First-principles data

crystal	symmetry	case	theory	remark	result	experiment
Ga₄P₂BiSb	P4̄m2	-	HISS	-	computed direct band gap 0.726 eV; hole effective mass m_h* harmonically averaged over directions 0.121 mₑ	-
AlGaSe₅	I4̄	at 1.5 GPa	HSE12s	-	computed direct band gap 2.491 eV	-
CuHg₂InTeS₃	P1	-	PBEsol	doubtful: the gap is so narrow that the bands may be crossed or inverted	computed direct band gap 0.018 eV	-
KB2NbO6	R-3	-	GW (G0W0 from HSE06)	-	computed direct band gap 5.338 eV	-
InGaAlP₃	C222₁	on the lattice of InGaAlAs3	DD-PBE0+SOC	-	computed direct band gap 1.532 eV	-
BaHfN₂	P4/nmm	-	HSE06	doubtful: the pseudopotential, basis or grid may have caused an error	computed direct band gap 1.994 eV	smallest direct gap 2.18 eV (298 K, diffuse reflectance)
Li₂PtO₂	Immm	-	r2SCAN	-	computed direct band gap 2.471 eV	-
Sc₂InBN₄	Pm	-	HSE06	-	computed direct band gap 2.177 eV	-
Li₂Ag₂TiS₄	C222	-	HSE06	-	computed direct band gap 3.043 eV; hole effective mass m_h* harmonically averaged over directions 0.745 mₑ	-
tungsten trifluoride	C2/m	+0.8% biaxial strain in the (001) plane	optB86b-vdW	-	computed direct band gap 0.542 eV	-
TiSnPtS₆	R3	at 2 GPa	SCAN+rVV10	-	computed direct band gap 0.917 eV	-
BeTe	F-43m	-	revPBE0	-	computed direct band gap 5.214 eV	smallest direct gap 4.2 eV
CuAgAl₂C₂O₂Cl₈	P1	+0.75% uniaxial strain along [010]	DD-RSH-CAM	-	computed direct band gap 8.392 eV	-
GaAlN₂	P4/nmm	+1.6% biaxial strain in the (001) plane	sX-LDA	-	computed direct band gap 2.874 eV	-
B₃N₂As	I4̄m2	at 2.5 GPa	r2SCAN+rVV10	-	computed direct band gap 1.344 eV	-
LiLa₂AuO₂Te₂	P4̄m2	on the lattice of LiLa2AuO2Se2	HISS+SOC	-	computed direct band gap 2.296 eV	-